DFT results

wurtzite ZnS (P63mc) by LDA -> shear modulus (Hill average) 34.46 GPa, Young's modulus (Hill average) 91.09 GPa, elastic constant C11 133.8 GPa, elastic constant C12 65.75 GPa, elastic constant C13 52.78 GPa; vs expt.: shear modulus = 33.3 GPa (single crystal), Young's modulus = 87.3 GPa (single crystal), C11 = 122 GPa (single crystal, ultrasonic), C12 = 60 GPa (wurtzite (2H), single crystal, 298 K), C13 = 45 GPa (single crystal, ultrasonic)
P2 Ru1 (#58), in the unit cell of RuAs2 by r2SCAN+rVV10 -> shear modulus (Hill average) 111.2 GPa, Young's modulus (Hill average) 239.1 GPa, Poisson's ratio (Hill average) 0.075, longitudinal speed of sound in a polycrystal 6.704 km/s, transverse speed of sound in a polycrystal 4.544 km/s
half-Heusler ScNiSb by GW (G0W0 from PBE) -> calculated band gap 0.66 eV; vs expt.: band gap = 0.38 eV (Arrhenius fit of resistivity)
Mo1 O9 Re2 (#123), (100) biaxial strain, ε = -2% by MACE-MPA-0 (machine-learned potential) -> volume 13.3 Å³/atom
In3Ga5N8 (Pm), +1% biaxial strain in the (001) plane by PBEsol -> volume 12.9 Å³/atom
4H-ZnSe, (0001) plane strained biaxially by +3.6%, remaining dimensions unchanged by PBEsol (remark: without LO-TO splitting) -> top optical phonon 222 cm-1; vs expt.: unstrained ZnSe (zinc blende, F-43m): highest zone-centre phonon = 205 cm⁻¹ (powder, 300 K, Raman scattering)
layered hexagonal ScN, -1% [0001] uniaxial strain by PET-MAD-S 1.6 (machine-learned potential) -> energy relative to the unstrained cell 1.470 meV/atom, uniaxial stress, positive in tension -3.590 GPa
C2 Hf1 Ta1 (#123) by WC -> volume 11.6 Å³/atom
Au1 C1 Ge1 Nb1 (#160) by LDA (remark: doubtful: it includes the strain energy of another functional's geometry) -> energy of formation 0.35 eV/atom
GaAl2As3 (I-4m2), -1% uniaxial strain along [001] by PBEsol -> calculated smallest direct gap 1.171 eV
Hf3 Se8 Zr1 (#2) by LDA -> mean electron mass 0.44 m_e
O2 Sc2 Se1 (#139) by LDA (VWN) -> hole mass (harmonic mean over directions) 0.494 m_e
Cd6 S1 Se5 (#156) by PET-MAD-S 1.6 (machine-learned potential) -> energy of formation -0.77 eV/atom
Al1 As1 Ga1 Sb1 (#160), uniaxial strain ∥ [0001]: +2%, transverse dimensions constant by HSE06@PBE -> calculated smallest direct gap 0.899 eV
Ag1 Co4 Rh1 (#174) by revPBE (remark: doubtful: it includes the strain energy of another functional's geometry) -> energy of formation 0.22 eV/atom
In2GaAl2P5 (Cm), -3% biaxial strain in the (010) plane, other dimensions held by WC -> energy relative to the unstrained cell 24.40 meV/atom, mean in-plane stress, positive in tension -6.114 GPa
arsenopyrite (FeAsS), (100) plane strained biaxially by -4.5%, remaining dimensions unchanged by PBE (remark: doubtful) -> calculated band gap 0.73 eV; vs expt.: unstrained FeAsS (P21/c): band gap = 0.78 eV
VSnS2Se2, sheet by PBE -> density of states within about 0.2 eV of the Fermi level 0.515 states/eV per atom, spin polarisation near the Fermi level 64.41 %, largest spin moment on one atom 0.993 μB
SiCO4 (P21), +2.4% biaxial strain in the (010) plane, other dimensions held by PBE -> energy relative to the unstrained cell 6.089 meV/atom, mean in-plane stress, positive in tension 3.810 GPa
PbCl2, sheet, +1.5% biaxial strain in its plane by HSE06 -> calculated band gap 3.98 eV
Hf1 O6 Pb2 Ti1 (#99) by PBE (remark: doubtful) -> mean electron mass 0.99 m_e
Y3NiAlS7 (P63), spins ferromagnetic by PBEsol -> net moment 0.17 μB/atom
Al5 Co1 Ni2 Ru1 (#25), P = 8 GPa by PBEsol -> lattice constant a 3.954 Å, lattice constant b 4.055 Å, lattice constant c 7.844 Å, density 5.444 g/cm³, mean distance to the nearest neighbour 2.354 Å, shortest distance from Ru to its first shell of neighbours 2.378 Å
Hf2 N5 Nb2 Ti1 (#71) by PBEsol -> lattice constant a 3.109 Å, lattice constant b 4.396 Å, lattice constant c 15.53 Å, density 10.34 g/cm³, mean distance to the nearest neighbour 2.173 Å, shortest distance from Ti to its first shell of neighbours 2.141 Å
Bi1 Sb1 Te3, sheet, +1% in-plane biaxial strain by PBEsol+D3(BJ) -> ionization energy 5.06 eV
Ba2 O6 Sn1 Ti1 (#123), P = 4 GPa by PET-OMAD-S (machine-learned potential) -> volume 13.0 Å³/atom
beta-tin Si (#141) by PBEsol -> density of states within about 0.2 eV of the Fermi level 0.357 states/eV per atom, mean Fermi velocity 12.52 10⁵ m/s
Ag1 Cr1 S2 (#160), (0001) biaxial strain, ε = +1% by PBEsol -> volume 17.6 Å³/atom; vs expt.: unstrained Ag1 Cr1 S2 (R3m): volume = 17.93 Å³/atom (4 K, diffraction)
Co4 N1 (#221), ferromagnetic configuration by PBE (remark: doubtful: it includes the strain energy of another functional's geometry) -> energy of formation 0.13 eV/atom
Cu1 O2 Sc1 (#166), in the unit cell of CuInO2 by PET-OMat-S (machine-learned potential) -> lowest optical phonon at the zone centre (negative if imaginary) 126.8 cm⁻¹
Co (Fm-3m) by SevenNet-l3i5 (machine-learned potential) -> bulk modulus 99 GPa; vs expt.: bulk modulus = 182 GPa (300 K)
Pd2 S1 Se1 Te2 (#156), P3m1 ordering, 38% unlike pairs by PBE+D3(BJ) -> volume 20.5 Å³/atom